formula & symmetry & system & theory & volume [Å³/atom] & observed \\
\hline
cubic SnBaO3 & - & +1% strain applied along the [001] axis & rigid-ion Morse (force field) & 14 & unstrained SnBaO3 (Pm-3m): volume 13.87 Å³/atom (diffraction) \\
pyrite-type RuS2 & - & -3% strain applied along the [111] axis & PET-OMAD-S (machine-learned potential) & 14 & unstrained RuS2 (Pa-3): volume 14.72 Å³/atom (diffraction) \\
AlCuAu2 & I-4m2 & - & EAM (force field) & 16 & - \\
layered LiCoO2 & R-3m & +3% biaxial strain in the (0001) plane & PBE & 9 & unstrained LiCoO2 (R-3m): volume 8.04 Å³/atom (298 K, diffraction) \\